Calculated properties

* Ta2Nb2CN [P3m1, trigonal]: MS-PBEl DOS near EF (about ±0.2 eV) 0.374 states/eV per atom
* Hf2SSeTe2 [Pm, monoclinic]: rVV10 bulk elastic modulus 32 GPa
* SrAu2Cd [R-3m, rhombohedral]: HSE06 DOS near EF (about ±0.2 eV) 0.379 states/eV per atom, mean Fermi speed 9.409 10⁵ m/s
* VZn2Al [P4/mmm, tetragonal], on the lattice of NbZn2Al: PBEsol DOS near EF (about ±0.2 eV) 0.377 states/eV per atom, mean Fermi speed 4.037 10⁵ m/s
* La4Sb2S3 [P-3m1, trigonal]: rVV10 formation energy from the elements -1.7 eV atom⁻¹
* Ca4NPTe [Cmcm]: r2SCAN formation energy from the elements -1.4 eV atom⁻¹
* CsNbS2 [P-6m2, hexagonal]: SCAN (remark: doubtful: it includes the strain energy of another functional's geometry) formation energy from the elements -1.3 eV atom⁻¹
* IrGa2 [Fm-3m, cubic]: vdW-DF-C09 average volume per atom 17 Å³ per atom [lab value: IrGa2 (Cmcm): volume = 15.32 Å³/atom (diffraction)]
* MgNiO2 [Pmmm, orthorhombic]: rigid-ion Morse (force field) Voigt–Reuss–Hill shear modulus 108.0 GPa, Young's modulus E in the Hill approximation 270.0 GPa, Voigt-Reuss-Hill Poisson ratio ν_VRH 0.250, polycrystalline longitudinal sound velocity 7.970 km s⁻¹, S-wave velocity of the polycrystalline material 4.600 km s⁻¹, θD from elastic constants 721.6 K
* Ba2SrInO [P4/mmm, tetragonal]: MS-PBEl computed band gap 0.0 eV
* Pt2MgGa [P4/mmm, tetragonal]: mBEEF DOS near EF (about ±0.2 eV) 0.252 states/eV per atom
* In2Al5As4Bi3 [R3m, rhombohedral]: MACE-MPA-0 (machine-learned potential) average volume per atom 29 Å³ per atom
* Na2AgRhCl6 [R3, rhombohedral]: r²SCAN+D3(BJ) computed band gap 2.1 eV
* HfPtSi [F-43m, cubic]: PBEsol C44 86.68 GPa, Voigt-Reuss-Hill Poisson ratio ν_VRH 0.322, polycrystalline longitudinal sound velocity 4.738 km s⁻¹, S-wave velocity of the polycrystalline material 2.426 km s⁻¹, θD from elastic constants 306.9 K
* FeNi4 [Immm, orthorhombic], -1.5% biaxial strain in the (100) plane: EAM (force field) strain energy 7.575 meV per atom, ⟨σ∥⟩ (tension positive) -7.857 GPa
* Pd4InGaAl4 [C2/m, monoclinic], -3% uniaxial strain along [001], other dimensions held: r2SCAN mean nearest-neighbour distance 2.499 angstrom, shortest center-to-vertex distance in the Ga coordination polyhedron 2.500 angstrom, longest Ga bond length in the first coordination shell 2.585 angstrom
* WMnNiAl [F-43m, cubic], +4.5% shear strain between [001] and [110]: r2SCAN DOS near EF (about ±0.2 eV) 1.066 states/eV per atom, mean Fermi speed 2.652 10⁵ m/s, strain energy 10.43 meV per atom, shearing stress 5.885 GPa
* HfW [P4/nmm, tetragonal]: HSE06 average volume per atom 19 Å³ per atom
* SrScAu2Ga2 [P-3m1, trigonal], on the lattice of SrYAu2Ga2: HSE06 computed band gap 0.0 eV
* BeSnPAs [Cc, monoclinic]: r2SCAN conduction-band effective mass 0.32 m0
* HgIn4Sb4S [R3m]: TASK (remark: doubtful: the gap is so narrow that the bands may be crossed or inverted) computed band gap 0.1 eV
* Ca5VO6 [C2/m], +2% uniaxial strain along [010], other dimensions held: HSE06 (remark: not the ground state) maximum local spin moment 2.472 μ_B, strain energy 3.631 meV per atom, uniaxial stress (tension positive) 4.373 GPa
* V6CuPd [Pm-3, cubic]: SCAN DOS near EF (about ±0.2 eV) 1.258 states/eV per atom
* In8PAs5Sb2 [R3m, rhombohedral]: PBEsol C44 21.64 GPa, Voigt-Reuss-Hill Poisson ratio ν_VRH 0.302, empirically estimated Vickers hardness 3.601 GPa, polycrystalline longitudinal sound velocity 3.900 km s⁻¹, S-wave velocity of the polycrystalline material 2.076 km s⁻¹, θD from elastic constants 223.7 K